vdW-DF2 predicts that the neutral point defect V$_\text{Bi}$ in Ca$_2$AgBiSe$_4$ in No. 10 (periodic cell with 32 atoms) (remark: doubtful: the moment doesn't fit the electron count, so bands are partly filled on this k-mesh) has a total spin moment per cell of 1.133 Bohr magnetons and a highest spin moment of any atom of 0.119 Bohr magnetons.
DFT (PBEsol) gives the (101) surface plane of Hf$_4$SiP in No. 124 (6.0 Å thick layer) an electron work function of 3.46 eV.
r²SCAN+SOC gives AgCu$_2$Ga$_2$ in No. 127 a DOS near E$_F$ (about ±0.4 eV) of 0.192 states/eV per atom.
vdW-DF3-opt1 predicts that the (010) surface plane of RuRhTe$_4$ in No. 14 (12.8 Å thick layer) has an electron work function of 4.72 eV.
AM05 predicts that the (110) surface plane of Ti$_2$TaZn in No. 123 (6.8 Å thick layer) (remark: doubtful: the cells may differ in a second way, such as a distortion that only some of them made, so their differences needn't come from the stated change) has an electron work function of 3.88 eV.
DFT-LDA predicts that the (010) surface plane of Cr$_2$Ag$_2$SbS$_6$ in No. 12 (5.4 Å thick layer) has an ionisation energy of 5.31 eV.
DFT (r2SCAN) predicts that a (001) film of CaPd$_2$Sn (ca. 11 Å thick, in the ordered crystal's own setting) has a DOS near E$_F$ (about ±0.2 eV) of 0.372 states/eV per atom.
DFT (PBEsol) predicts that the (001) surface plane of Ti$_2$W$_2$C$_3$ in No. 12 (15.4 Å thick layer) has a DOS near E$_F$ (about ±0.2 eV) of 0.460 states/eV per atom.
DFT (r2SCAN) predicts that the point defect Ni$_\text{Zn}$ in ilmenite-type zinc metasilicate in No. 148 (sublattice concentration 1/8) has a substitutional energy of 0.98 eV.
HLE17 predicts that the point defect Na$_\text{Ba}$ (site 1 of 3) in Ba$_5$Ta$_4$O$_{15}$ in No. 164 (sublattice concentration 1/5) has a theoretical largest energy gap near the Fermi level of 3.085 eV and a theoretical energy gap between occupied and unoccupied states of 0.000 eV. In the lab, undoped Ba5Ta4O15 (P-3m1) shows a band gap of 3.98 eV (powder, UV-vis diffuse reflectance).
DFT (r2SCAN) gives Co5Pt4 in I4/mmm a DOS near E$_F$ (about ±0.2 eV) of 0.800 states/eV per atom, a spin polarisation near the Fermi level of -68.97 % and a highest spin moment of any atom of 2.149 Bohr magnetons.
HSE12 predicts that the (010) surface plane of AgInSTe in No. 9 (13.0 Å thick layer) has an ionisation energy of 6.22 eV.